First-principles data

compound	space group	case	theory	remark	result	experimental value
Ga2AgMg6	P-62m, #189	on the lattice of Mg6CuGa2	LDA	-	density of states within about 0.2 eV of the Fermi energy 0.359 states/eV per atom	-
TaS2	Fmm2	-	MS1	-	density of states within about 0.2 eV of the Fermi energy 0.748 states/eV per atom; ⟨v_F⟩ 2.704 10⁵ m/s	-
NbCo4Al3	I4/mmm	-2% biaxial strain in the (001) plane	PBEsol	-	density of states within about 0.2 eV of the Fermi energy 0.773 states/eV per atom; E_strained − E_unstrained 10.45 meV per atom; average in-plane stress (tensile positive) 1.084 GPa	-
BaZn2Si	P63/mmc	on the lattice of BaLi2Si	HSE06	-	density of states within about 0.2 eV of the Fermi energy 0.296 states/eV per atom	-
PdCoTi4	P4/mmm, #123	-	PBEsol	-	density of states within about 0.2 eV of the Fermi energy 0.782 states/eV per atom; spin polarization near the Fermi level 2.93 %; Hill shear modulus 58.79 GPa; VRH-averaged elastic modulus E 156.8 GPa; single-crystal elastic constant C11 236.4 GPa; single-crystal elastic constant C12 102.5 GPa	-
La4Se3	R-3m, #166	-	SCAN+rVV10	-	density of states within about 0.2 eV of the Fermi energy 0.850 states/eV per atom	-
BaNiPb3	I4mm	on the lattice of BaPdPb3	BEEF-vdW	-	density of states within about 0.2 eV of the Fermi energy 0.455 states/eV per atom	-
Pb4Sc2Y	Immm, #71	-	r2SCAN	-	density of states within about 0.2 eV of the Fermi energy 0.513 states/eV per atom	-
CaWMnP2	I-4m2	+2% uniaxial strain along [100]	LDA	-	density of states within about 0.2 eV of the Fermi energy 0.731 states/eV per atom; spin polarization near the Fermi level -7.26 %; largest on-site spin moment 1.999 μ_B	-
Pb2Ru2Dy	I4/mmm, #139	-	PBEsol	-	density of states within about 0.2 eV of the Fermi energy 1.988 states/eV per atom; spin polarization near the Fermi level -64.63 %; largest on-site spin moment 4.506 μ_B	-
fcc Cu	-	-	LDA	-	density of states within about 0.2 eV of the Fermi energy 0.287 states/eV per atom; ⟨v_F⟩ 11.19 10⁵ m/s	-
Zr2LaSi	Cmcm, #63	-	r²SCAN+SOC	-	density of states within about 0.2 eV of the Fermi energy 1.176 states/eV per atom	-
GaNi2PtSc4	R-3m, #166	-	r²SCAN+rVV10	-	density of states within about 0.2 eV of the Fermi energy 0.594 states/eV per atom	-
Ta5AgIn4	P4/mmm	-	r²SCAN+rVV10	-	density of states within about 0.2 eV of the Fermi energy 0.532 states/eV per atom	-
NiScO3	R-3c, #167	-	TM	-	density of states within about 0.2 eV of the Fermi energy 0.124 states/eV per atom; spin polarization near the Fermi level 96.72 %; largest on-site spin moment 0.876 μ_B	-
TiRh	P4/mmm	-1% biaxial strain in the (001) plane	r2SCAN	-	density of states within about 0.2 eV of the Fermi energy 1.123 states/eV per atom; ⟨v_F⟩ 3.807 10⁵ m/s; E_strained − E_unstrained 1.964 meV per atom; average in-plane stress (tensile positive) -2.347 GPa	-
HgCd3S3Se	P4/mmm, #123	-	MS2	-	density of states within about 0.2 eV of the Fermi energy 0.119 states/eV per atom	-
TiSc2O	P6_3/mmc, #194	-	PBEsol	-	density of states within about 0.2 eV of the Fermi energy 0.849 states/eV per atom	-
PbGeSi	P-3m1	+2.4% biaxial strain in the (0001) plane	PBEsol	-	density of states within about 0.2 eV of the Fermi energy 0.513 states/eV per atom; average in-plane stress (tensile positive) 1.613 GPa	-
RuTa8	I4/mmm, #139	+3% biaxial strain in the (100) plane	OFR2	-	density of states within about 0.2 eV of the Fermi energy 0.995 states/eV per atom	-
BaAs3	C2/m	+2% uniaxial strain along [001], other dimensions held	PBEsol	-	density of states within about 0.2 eV of the Fermi energy 0.125 states/eV per atom; E_strained − E_unstrained 2.085 meV per atom; uniaxial normal stress (compression negative) 1.250 GPa	-
Bi2CuZr6	P-62m, #189	-	vdW-DF-cx	-	density of states within about 0.2 eV of the Fermi energy 0.828 states/eV per atom	-
GaTi2N	P6_3/mmc, #194	+1.6% uniaxial strain along [1-100], other dimensions held	PBEsol	-	density of states within about 0.2 eV of the Fermi energy 0.429 states/eV per atom; E_strained − E_unstrained 3.134 meV per atom; uniaxial normal stress (compression negative) 4.836 GPa	-
BiHf2As	R-3m, #166	-	r²SCAN+rVV10	-	density of states within about 0.2 eV of the Fermi energy 0.393 states/eV per atom; ⟨v_F⟩ 4.363 10⁵ m/s	-
Al5Pt2Ir3	P4/mmm, #123	-	HSE06	-	density of states within about 0.2 eV of the Fermi energy 0.173 states/eV per atom	-
InPd6V	P4/mmm, #123	-	WC	-	density of states within about 0.2 eV of the Fermi energy 0.595 states/eV per atom; spin polarization near the Fermi level 45.01 %; largest on-site spin moment 0.659 μ_B	-
ZnIrLaCa	Amm2, #38	-0.75% uniaxial strain along [001]	HSE06	-	density of states within about 0.2 eV of the Fermi energy 0.513 states/eV per atom; ⟨v_F⟩ 4.208 10⁵ m/s; E_strained − E_unstrained 0.225 meV per atom; uniaxial normal stress (compression negative) -0.410 GPa	-
Zn2CoMn	I4/mmm, #139	at 3 GPa	PBEsol	-	density of states within about 0.2 eV of the Fermi energy 0.559 states/eV per atom; ⟨v_F⟩ 4.214 10⁵ m/s; spin polarization near the Fermi level -37.69 %; Hill shear modulus 59.04 GPa; VRH-averaged elastic modulus E 157.8 GPa; single-crystal elastic constant C11 195.2 GPa	-
Ga4Mn	Im-3m, #229	-	v2-sregTM	not the ground state	density of states within about 0.2 eV of the Fermi energy 0.309 states/eV per atom; spin polarization near the Fermi level 56.84 %; largest on-site spin moment 0.901 μ_B	ordered moment = 0.8 μB (for Mn, at 1.5 K, by neutron powder diffraction, on a polycrystal)
MoTa7	P4/mmm, #123	+2% biaxial strain in the (001) plane	optPBE-vdW	-	density of states within about 0.2 eV of the Fermi energy 1.308 states/eV per atom; average in-plane stress (tensile positive) 4.309 GPa	-
Mo2VS4Te2	P3m1, #156	on the lattice of WMo2S4Te2	LDA	-	density of states within about 0.2 eV of the Fermi energy 0.389 states/eV per atom; spin polarization near the Fermi level -27.93 %; largest on-site spin moment 0.498 μ_B	-
Al2CuNi3	P3m1, #156	-2.4% biaxial strain in the (11-20) plane	HSE06	-	density of states within about 0.2 eV of the Fermi energy 0.377 states/eV per atom; E_strained − E_unstrained 10.94 meV per atom; average in-plane stress (tensile positive) -6.228 GPa	-